Computed values

GGA-PBE run on ordered MgS₀.₅Se₀.₅ (R3̄m, No. 166), (112̄0)-oriented surface, 3.8 Å thick film finished: ionization potential = 5.34 eV
r²SCAN run on BaSrTa2O6 (P4/mmm), neutral Ta vacancy, 30-atom cell finished: mean radial displacement of the defect's first coordination shell (positive outward) = 0.158 Å, largest atomic shift in the host crystal = 0.363 Å
GGA-PBE run on TaReSi4 (C2/m), (100) surface, 7.9 Å film finished: surface formation energy = 1.97 J/m^2
GGA-PBE run on Ni, (10-10) film, about 9 Å thick finished: vacuum work function = 4.94 eV
GGA-PBEsol run on wurtzite ZnSe (P6₃mc, No. 186), (101̄0)-oriented surface, 14.0 Å thick film (remark: doubtful: it includes the strain energy of another functional's geometry) finished: surface formation energy = 0.36 J/m^2; vs experiment: ZnSe (F-43m): surface energy 0.6 J/m² ((110) face, fracture energy, fracture experiments)
GGA-PBEsol run on TiNbAlC (P6̄m2, No. 187), (112̄0)-oriented surface, 4.6 Å thick film finished: average nearest-neighbour interatomic distance = 2.220 Å, slab thickness between the outermost nuclei = 2.964 Å, shortest interatomic distance = 2.004 Å
GGA-PBEsol run on ordered Cs₀.₂₅Na₀.₇₅ (P4/mmm, No. 123) finished: crystallographic density Dx = 1.651 g cm⁻³, average nearest-neighbour interatomic distance = 3.814 Å, unit-cell parameter a = 4.576 Å, lattice constant c = 9.698 Å, average bond length from Na to its 8 closest atoms = 3.872 Å
GGA-PBEsol run on TaWMo₂ (Fm3̄m, No. 225), (110)-oriented surface, 9.0 Å thick film finished: vacuum work function = 4.68 eV
GLLB-SC run on Si3GeSn2 (Imm2), (100) surface, 8.2 Å film, hydrogen-capped finished: theoretical lowest direct band-gap energy E_dir = 1.463 eV
PBE+D3(BJ) run on HfVS₄ (P2/m, No. 10), 2D sheet, 1 monolayer finished: cleavage energy = 0.51 J/m^2
GGA-PBEsol run on MgHfAs2 (I-42d) finished: crystallographic density Dx = 5.408 g cm⁻³, average nearest-neighbour interatomic distance = 2.582 Å, unit-cell parameter a = 6.049 Å, lattice constant c = 11.84 Å, average bond length from Hf to its 4 closest atoms = 2.563 Å
r²SCAN+rVV10 run on WSe₃ (P4/ncc, No. 130) finished: theoretical band gap Eg = 0.45 eV
GGA-PBEsol run on cubic CdS (F4̄3m, No. 216), (110)-oriented surface, 4.2 Å thick film finished: ionization potential = 5.96 eV; vs experiment: CdS (phase not stated): ionisation energy 6.7 eV (single crystal, (110) face, 1x1 surface)
r²SCAN+D3(BJ)-ATM run on InGaAlSb₃ (Cm, No. 8), neutral interstitial Cu (Cuᵢ), 36-atom simulation cell, with respect to the elemental phases (remark: doubtful: it includes the strain energy of another functional's geometry) finished: formation energy E_f = 1.85 eV
vdW-DF-C09 run on Co, (0001) film, about 14 Å thick finished: density of electronic states g(E) within roughly 0.2 eV on either side of the Fermi level = 0.912 states/eV per atom, spin polarization near EF = -64.28 %, maximum local spin moment = 1.667 μ_B
GGA-PBEsol run on In₃PAsSb (Cm, No. 8), (010)-oriented surface, 6.5 Å thick film finished: surface formation energy = 0.57 J/m^2
GGA-PBEsol run on MgIr₂Si (Fm3̄m, No. 225), (110)-oriented surface, 4.2 Å thick film finished: theoretical band gap Eg = 0.00 eV
HSE run on MgZnO2 (P3m1), (11-20) surface, 4.9 Å film finished: theoretical lowest direct band-gap energy E_dir = 3.858 eV; vs experiment: MgZnO2 (alloy, P63mc): band gap 4.5 eV (film)
r²SCAN run on CsRbAg₄I₆ (Amm2, No. 38), Te dopant on an I site (Te_I) (site 4 of 4), 16.7% Te substitution finished: net spin magnetisation per cell = 1 μ_B, maximum local spin moment = 0.396 μ_B
WC run on WSSe (R3m, No. 160), 2D sheet, 2-layer stack (remark: doubtful) finished: EA = 3.40 eV
GGA-PBE run on ZrPtSi₂ (Pmn2₁, No. 31), Ir dopant on a Pt site (Ir_Pt), 1 in every 8 substituted finished: density of electronic states g(E) within roughly 0.4 eV on either side of the Fermi level = 0.340 states/eV per atom
GGA-PBE run on ordered LaZn₀.₅Hg₀.₅ (Fm3̄m, No. 225) finished: crystallographic density Dx = 7.909 g cm⁻³, average nearest-neighbour interatomic distance = 3.335 Å, unit-cell parameter a = 7.701 Å, average bond length from Zn to its 8 closest atoms = 3.335 Å, average bond length from Hg to its 8 closest atoms = 3.335 Å
rSCAN run on RhPt (R3̄m, No. 166), neutral antisite Pt on the Rh sublattice (Pt_Rh), 32-site supercell finished: density of electronic states g(E) within roughly 0.4 eV on either side of the Fermi level = 1.496 states/eV per atom
PW91 run on Cs₂PdHgI₆ (I4/mmm, No. 139) finished: cell volume per atom = 43.6 Å3/atom